Computed values

Calculations on trigonal NbTeCl (P31m) with r²SCAN+rVV10 yield an average volume per atom of 25.3 A^3/atom.
Calculations on K2ZnSi5S12 (P1) with r²SCAN+rVV10 yield a heat of formation of -0.96 eV atom⁻¹.
With GGA-PBE, we obtain for BaI6 (P4/mcc) a density of 3.29 g/cm3 and a cohesive energy per atom of 2.17 eV atom⁻¹.
Calculations on chalcopyrite MgSiN2 (I-42d) with HSE06 hybrid DFT yield a calculated minimum vertical gap between the valence and conduction bands of 4.96 eV. Measurements on MgSiN2 (Pna21) find a smallest direct gap of 6.35 eV (film, optical transmittance).